crystal, symmetry, system, functional, result, experimental value
tetragonal Pt₆IrFe, I4/mmm, +2% biaxial strain in the (001) plane, PBEsol, net spin moment 0.55 μB per atom, -
monoclinic PtLa₄SeS₂, P2/m, -, r2SCAN, cell volume per atom 27.1 Å^3/atom, -
Cs2HfO3, Cmce, -, PBEsol, cell volume per atom 24.0 Å^3/atom, -
orthorhombic Ga₃Sc₅N₈, C222, -, PET-OMat-S (machine-learned potential), lowest q = 0 optical phonon frequency ν_opt (minus sign if imaginary) 56.98 1/cm, -
monoclinic Al₂GaYN₄, C2/m, -, r2SCAN, cell volume per atom 10.2 Å^3/atom, -
monoclinic TaK₃SeTe₃, Cm, Cm order with 44% unlike pairs, HSE06, relative energy vs. R3m ordering 4.963 meV atom⁻¹, -
trigonal Mo₃TiS₂Te₆, P3m1, at 4.5 GPa, LDA, electronic density of states near the Fermi level (within about 0.4 eV) 0.353 states/eV per atom, -
trigonal Al₄Cu₅Co, P3m1, -, SevenNet-l3i5 (machine-learned potential), lowest q = 0 optical phonon frequency ν_opt (minus sign if imaginary) 37.01 1/cm, -
CoAl, R-3m, -, LDA, ΔHf -0.25 eV per atom, "CoAl (cubic, Pm-3m): formation enthalpy -110.5 kJ/mol (298 K)"
triclinic C₁₂H₁₂Cl₄N₂Pd, P1̄, -, PET-OMat-S+D3(BJ) (machine-learned potential), cell volume per atom 11.4 Å^3/atom, "volume 11.74 Å³/atom (193 K, diffraction)"
tetragonal Ru₅Rh₄, I4/mmm, -, PBEsol, electronic density of states near the Fermi level (within about 0.2 eV) 0.982 states/eV per atom, -
tetragonal Y₄SiSe₃, I4/mmm, -, LDA, electronic density of states near the Fermi level (within about 0.2 eV) 0.340 states/eV per atom, -
tetragonal CdMgO₂, P4/mmm, -, vdW-DF2, Hill-averaged shear modulus GH 61.29 GPa; aggregate Young's modulus Y (VRH) 158.0 GPa; elastic tensor component C11 218.5 GPa; elastic tensor component C12 64.59 GPa; elastic tensor component C13 92.63 GPa, -
trigonal In₂Au₃PdCa₂, P3m1, -, r2SCAN, ΔHf -0.70 eV per atom, -
rhombohedral HfPbS₃, R3c, -0.8% biaxial strain in the (0001) plane, PET-OMat-S (machine-learned potential), cell volume per atom 24.2 Å^3/atom, unstrained HfPbS3 (Pnma): volume 23.40 Å³/atom (diffraction)
monoclinic Sn₅Cu₂Ag, Cm, -, r2SCAN, cell volume per atom 22.0 Å^3/atom, -